Simulation summary

monoclinic SnSi₇ (Pm) by PET-OMat-S (machine-learned potential) => cell volume per atom 22 Å³/atom
zinc blende SiGe by GFN1-xTB (tight binding) => Hill shear modulus 39.33 GPa, isotropic Young's modulus in the Voigt–Reuss–Hill (VRH) scheme 100.7 GPa, elastic constant C11 114.7 GPa, elastic constant C12 57.27 GPa, elastic constant C44 48.56 GPa, Poisson's ratio (Hill) 0.280
GeSi2O6 (C2), +4.5% shear strain between [010] and [100] by rigid-ion Morse (force field) => lowest ω_opt(Γ) (< 0 if imaginary) 137.2 cm^-1
tetragonal ScMn₄Al₈ (I4/mmm), uniaxial strain ∥ [100]: +1.5% by MACE-MPA-0 (machine-learned potential) => strain energy per atom 2.284 meV per atom, uniaxial stress (+ tensile, − compressive) 3.285 GPa
orthorhombic ZrTiGe₂ (Amm2), (001) biaxial strain, ε = +2% by revTPSS => computed band gap E_g 0.0 eV
rhombohedral BiSbSeTe₂ (R3m) by PBE+D3(BJ) (remark: doubtful: the gap is so narrow that the bands may be crossed or inverted) => computed minimum direct energy gap 0.133 eV
rhombohedral Pb₂SeTe (R3̄m), (0001) biaxial strain, ε = +0.5% by GFN1-xTB (tight binding) (remark: without LO-TO splitting) => highest-frequency Γ mode without LO–TO splitting 167 cm^-1
orthorhombic Zn₄SSe₂Te (Aem2) by PET-OMat-S (machine-learned potential) => cell volume per atom 24 Å³/atom
rhombohedral PbCdSeTe (R3m), ε_biax = -1.5% in the (0001) plane, all other strains zero by WC => computed band gap E_g 0.0 eV
hexagonal Rb₃Cl₂Br (P6̄m2), uniaxial strain ∥ [0001]: +2.4% by GW (G0W0@LDA) => computed band gap E_g 6.7 eV
tetragonal PtS (P4₂/mmc), +3.6% [110]/[001] shear strain by r²SCAN => strain energy per atom 2.193 meV per atom, τ 1.049 GPa
rhombohedral SbGaAs₂ (R3m) by GGA-PBE => cell volume per atom 30 Å³/atom
zinc-blende BP (F-43m), +1.6% biaxial strain in the (001) plane by PW91 => cell volume per atom 12 Å³/atom; vs measured: unstrained BP (F-43m): volume 11.68 Å³/atom (diffraction)
trigonal HfSiC₂ (P3m1), +1.5% [11̄00]/[0001] shear strain by GGA-PBE => mean NN distance 1.991 Å, distance from hafnium to the closest atom in its first coordination shell 2.095 Å, first-shell Hf bond distance (max.) 2.233 Å
rhombohedral InBP₂ (R3m) by GGA-PBEsol => electronic DOS g(E_F) 0.089 states/eV per atom
tetragonal HfSnO₄ (P4̄m2) by MACE-MPA-0+D3(BJ) (machine-learned potential) => cell volume per atom 11 Å³/atom